We ran r²SCAN on Si₅GeC₄ in Imm2 (uniaxial [100] strain of +2%) and found that its volume per atom is 12.1 Å3/atom.
We ran PBEsol on Ba₂ScAgO₄ in P4/mmm and found that its volume per atom is 17.5 Å3/atom.
We ran PBEsol on Ga4Al2N5P in Cm and found that its volume per atom is 12.4 Å3/atom.
When SnGe12C3 in Pm is calculated with PET-OMat-S (machine-learned potential), the volume per atom is 19.6 Å3/atom.
We ran PET-MAD-S 1.6+D3(BJ) (machine-learned potential) on Ba3Sc2Bi4 in C2/m (-1.5% biaxial strain in the (100) plane) and found that its volume per atom is 38.1 Å3/atom.
We ran LDA on dry ice (CO₂) and found that its volume per atom is 12.4 Å3/atom. Experimentally, it has a volume of 14.82 Å³/atom (150 K, diffraction).
When Sc₂Ti₃N₄ in P3̄m1 (-1% (0001) biaxial strain) is calculated with MACE-MPA-0 (machine-learned potential), the volume per atom is 11.2 Å3/atom.
When KCaTi2O6 in P4/mmm is calculated with r²SCAN, the volume per atom is 11.8 Å3/atom.
When GaB₃P₂Sb₂ in Amm2 is calculated with r²SCAN, the volume per atom is 16.8 Å3/atom.
We ran r²SCAN+rVV10 on MoO₃ in Cmcm (uniaxial [100] strain of -2%) and found that its volume per atom is 12.1 Å3/atom. Experimentally, unstrained MoO3 (Pnma) has a volume of 12.69 Å³/atom (diffraction).
We ran EAM (force field) on Co₃PdNi₄ in C2/m (+1% (100) biaxial strain) and found that its volume per atom is 11.6 Å3/atom.
We ran rVV10 on CSe2 in P42/mnm (at 1 GPa) and found that its volume per atom is 26.7 Å3/atom.